the Fe-Ni compound Fe8Ni (space group I4/mmm) was studied in r2SCAN meta-GGA, where its maximum magnetic moment on an individual atom equals 2.89 μ_B, its net magnetization equals 2.48 T, its unsigned degree of spin polarisation at E_F equals 38 % and its ferromagnetic stabilization energy relative to the lowest competing magnetic order equals 240 meV per magnetic atom.
the zirconium gallium carbide Zr3GaC2 (space group P6_3/mmc) was studied in r2SCAN meta-GGA, where its formation enthalpy equals -0.92 eV/atom.
Within DFT (PBEsol), chalcopyrite ZnSnP2 (temperature: 300) is found to have a lattice thermal conductivity along the most conductive direction at 300 K from the Boltzmann transport equation with PBEsol of 40.04 W m⁻¹ K⁻¹, a PBEsol-BTE mean phonon thermal conductivity at 300 K neglecting phonon-isotope scattering of 44.94 W m⁻¹ K⁻¹, a τ_4ph⁻¹/τ_tot⁻¹ of heat-carrying modes (300 K, BTE, PBEsol) of 19.8 %, a thermal-conductivity-weighted median phonon mean free path Λ_50 at 300 K (Boltzmann transport, PBEsol) of 489.4 nm, a phonon thermal conductivity in the a direction at 300 K from the BTE with PBEsol force constants of 38.57 W m⁻¹ K⁻¹ and a BTE-calculated LTC parallel to the b axis at 300 K using the PBEsol functional of 38.57 W m⁻¹ K⁻¹. Experiment gives it a thermal conductivity of 4.2 W/(m K) (polycrystal, 300 K, flash thermal diffusivity).
Within r2SCAN meta-GGA, the Co-Ni compound Co3Ni5 (space group Cmmm) is found to have a maximum magnetic moment on an individual atom of 2.03 μ_B, a net magnetization of 1.28 T, an unsigned degree of spin polarisation at E_F of 66 % and a ferromagnetic stabilization energy relative to the lowest competing magnetic order of 97 meV per magnetic atom.